antiperovskite Ca3NBi [Pm-3m]
functional: PET-OMAD-S (machine-learned potential)
volume: 23 Å³ per atom
lab value: volume 23.36 Å³/atom (diffraction)

SnCdO2 [#107], constrained to the CuSnO2 lattice
functional: LDA
elastic constant C11: 146.0 GPa
elastic constant C12: 222.3 GPa
elastic constant C13: 198.7 GPa
elastic constant C33: 289.6 GPa
elastic constant C44: -21.41 GPa

CSi7 [#8]
functional: SevenNet-l3i5 (machine-learned potential)
volume: 18 Å³ per atom

Ga2AlP3 [#119]
functional: PBEsol
volume: 20 Å³ per atom

GeSb2Te4, nanosheet
functional: PBE
remark: doubtful
electron affinity: 4.3 eV

Nb2VCN2 [#156]
functional: r2SCAN
density: 7.481 g/cm³
mean distance to the nearest neighbour: 2.145 Å
lattice constant a: 3.054 Å
lattice constant c: 7.608 Å
mean distance from the V site to its 6 nearest neighbours: 2.118 Å

InCo4Fe2Si [#166], (0001) in-plane biaxial strain of +2%
functional: PBE
lattice constant a: 4.164 Å
lattice constant c: 20.07 Å
density: 8.103 g/cm³
mean distance to the nearest neighbour: 2.382 Å
shortest distance from Fe to its first shell of neighbours: 2.367 Å
longest distance from Fe to its first shell of neighbours: 2.939 Å

w-BN, +3% uniaxial deformation along [11-20], cell otherwise fixed
functional: non-SCC DFTB (tight binding)
energy relative to the unstrained cell: 11.09 meV/atom
uniaxial stress, positive in tension: 17.66 GPa

ScRh6C2S2 [Pm]
functional: TPSS
density of states within about 0.4 eV of the Fermi level: 0.564 states/eV per atom

HfSSe, sheet, +2.4% biaxial strain in its plane
functional: PBE
remark: without LO-TO splitting
top optical phonon: 289 cm⁻¹

Al4IrPt3 [#146], uniaxial strain ∥ [0001]: -1%
functional: PBEsol
volume: 14 Å³ per atom

HfN [#194]
functional: AM05
density of states within about 0.2 eV of the Fermi level: 0.377 states/eV per atom
mean Fermi velocity: 4.986 10⁵ m/s

TiSSe, nanosheet
functional: r2SCAN
remark: doubtful
work function: 5.5 eV

ordered Mg0.375Zn0.625O [#156], (11-20) in-plane biaxial strain of -1%
functional: PBE+D3(BJ)
mean electron mass: 0.27 electron masses

Ga2BAs3 [#156], (10-10) in-plane biaxial strain of +2.4%
functional: LAK
calculated band gap: 0.2 eV

ZrSnSi2O8 [#119], constrained to the SnGeSi2O8 lattice
functional: PBE
calculated smallest direct gap: 3.796 eV

CdNi2O4 [Fd-3m], spins ferromagnetic
functional: PBEsol
net moment: 0.3 μB per atom

M-YTaO4 [C2/c]
functional: PBEsol
shortest distance from Ta to another atom: 1.865 Å

Nb2CN [#129], uniaxial strain ∥ [001]: -2.4%
functional: PET-OMAD-S (machine-learned potential)
energy relative to the unstrained cell: 9.762 meV/atom
uniaxial stress, positive in tension: -12.67 GPa

Al2In4N3P3 [#8], strained +6.75% in shear between [010] and [100]
functional: PBE
density of states within about 0.4 eV of the Fermi level: 0.106 states/eV per atom
energy relative to the unstrained cell: 9.046 meV/atom
shear stress: 2.329 GPa

tetragonal CaTiO3 [I4/mcm], -3% uniaxial strain along [110]
functional: PET-OMAD-S (machine-learned potential)
energy relative to the unstrained cell: 9.237 meV/atom
uniaxial stress, positive in tension: -9.251 GPa

perovskite NiKF3 [#221]
functional: PET-OMat-S (machine-learned potential)
remark: not the ground state
volume: 13 Å³ per atom

HgCs2F4 [#139], under an applied pressure of 2 GPa
functional: PBEsol
mean electron mass: 0.58 electron masses

HgCdBr2I2 [#115]
functional: GLLB-SC
mean electron mass: 0.32 electron masses